Simulation summary

When cubic intermetallic MnNi₃ in No. 221 ((110) biaxial strain, ε = +1.6%) is calculated with DFT-LDA, the mass per unit volume is 9.096 g/cm³, the mean NN distance is 2.418 Å, the min. Ni–1NN distance is 2.418 Å, the d_max from Ni to its first coordination shell is 2.483 Å and the ε_⊥ (normal to the (110) plane) is -1.043 %. We ran GGA-PBE on PbBPF10 in P-62m and found that its mass per unit volume is 3.930 g/cm³, its mean NN distance is 1.620 Å, its lattice parameter along the a axis is 10.30 Å, its c is 6.060 Å and its Pb-site bond length averaged over the 9 nearest neighbours is 2.642 Å. We ran PBE+D3(BJ) on trigonal In₂B₂N₃P in No. 156 and found that its mass per unit volume is 5.129 g/cm³, its mean NN distance is 2.002 Å, its lattice parameter along the a axis is 2.700 Å, its c is 16.63 Å and its average In-site bond length (first coordination sphere) is 2.684 Å. When orthorhombic GaIn₃P₃As in No. 44 (Imm2 configuration, 50% heteroatomic pairs) is calculated with GGA-PBE, the mass per unit volume is 4.701 g/cm³, the mean NN distance is 2.494 Å, the lattice parameter along the a axis is 8.339 Å, the lattice parameter b is 8.353 Å and the c is 11.81 Å. We ran rev-vdW-DF2 on trigonal Ge₂SbGaSe₅ in No. 156 and found that its mass per unit volume is 5.737 g/cm³, its mean NN distance is 2.736 Å, its lattice parameter along the a axis is 3.937 Å, its c is 15.78 Å and its average Se-site bond length (first coordination sphere) is 2.800 Å. We ran GGA-PBE on hexagonal chromium mononitride (CrN) in No. 194 (remark: doubtful) and found that its mass per unit volume is 6.752 g/cm³, its mean NN distance is 2.020 Å, its lattice parameter along the a axis is 2.701 Å, its c is 5.138 Å and its Cr-site bond length averaged over the 6 nearest neighbours is 2.020 Å. Experiment gives CrN (cubic, Fm-3m) a density of 6.14 g/cm³ (theoretical density). When orthorhombic intermetallic RhCu₂Al₃ in No. 42 is calculated with GGA-PBEsol, the mass per unit volume is 6.225 g/cm³, the mean NN distance is 2.472 Å, the lattice parameter along the a axis is 4.700 Å, the lattice parameter b is 9.246 Å and the Rh-site bond length averaged over the 13 nearest neighbours is 2.775 Å. When hexagonal strontium copper phosphide SrCuP in No. 194 is calculated with DFT-LDA, the mass per unit volume is 5.160 g/cm³, the mean NN distance is 2.591 Å, the lattice parameter along the a axis is 4.025 Å, the c is 8.357 Å and the Sr-site bond length averaged over the 12 nearest neighbours is 3.125 Å. Experimentally, it has a = 4.146, c = 8.376 Å (X-ray diffraction). We ran GGA-PBE on orthorhombic Cu₂SiO₃ in No. 36 and found that its mass per unit volume is 4.460 g/cm³, its mean NN distance is 1.721 Å, its lattice parameter along the a axis is 10.90 Å, its lattice parameter b is 5.348 Å, its c is 5.189 Å and its Cu-site bond length averaged over the 4 nearest neighbours is 2.294 Å. We ran GGA-PBE on orthorhombic sulphur (S) in No. 51 and found that its mass per unit volume is 2.330 g/cm³, its mean NN distance is 2.320 Å, its lattice parameter along the a axis is 7.933 Å, its lattice parameter b is 2.471 Å and its S-site bond length averaged over the 6 nearest neighbours is 2.727 Å. Measurements on S (octahedral (orthorhombic), Fddd) find a density of 2.07 g/cm³ (273 K). When monoclinic tantalum niobium boride TaNbB₂ in No. 9 is calculated with GGA-PBEsol, the mass per unit volume is 11.01 g/cm³, the mean NN distance is 2.134 Å, the lattice parameter along the a axis is 9.258 Å, the lattice parameter b is 6.295 Å, the c is 6.542 Å and the conventional unit cell angle β is 110.7 deg. When L12 Ni₃Fe ((001) biaxial strain, ε = -1%) is calculated with GGA-PBEsol, the mass per unit volume is 9.168 g/cm³, the mean NN distance is 2.441 Å, the min. Ni–1NN distance is 2.441 Å, the d_max from Ni to its first coordination shell is 2.467 Å and the ε_⊥ (normal to the (001) plane) is 1.119 %. When BaCaTi2O6 in P4/mmm is calculated with GGA-PBE, the mass per unit volume is 4.974 g/cm³, the mean NN distance is 2.117 Å, the lattice parameter along the a axis is 3.952 Å, the c is 7.889 Å and the Ti-site bond length averaged over the 6 nearest neighbours is 1.975 Å. When fcc metallic rhodium is calculated with GGA-PBE, the mass per unit volume is 12.15 g/cm³, the mean NN distance is 2.709 Å, the lattice parameter along the a axis is 3.831 Å and the Rh-site bond length averaged over the 12 nearest neighbours is 2.709 Å. When Rh (Fm-3m) is measured, the density is 12420 kg/m³ (fcc) and a = 3.8 Å (fcc). When trigonal vanadium zirconium nitride VZr₇N₈ in No. 164 is calculated with GGA-PBEsol, the mass per unit volume is 6.995 g/cm³, the mean NN distance is 2.264 Å, the lattice parameter along the a axis is 6.261 Å, the c is 5.605 Å and the Zr-site bond length averaged over the 6 nearest neighbours is 2.294 Å. When tetragonal Pb₂SbTaO₆ in No. 123 is calculated with GGA-PBE, the mass per unit volume is 9.174 g/cm³, the mean NN distance is 2.219 Å, the lattice parameter along the a axis is 4.172 Å, the c is 8.455 Å and the Sb-site bond length averaged over the 6 nearest neighbours is 2.143 Å.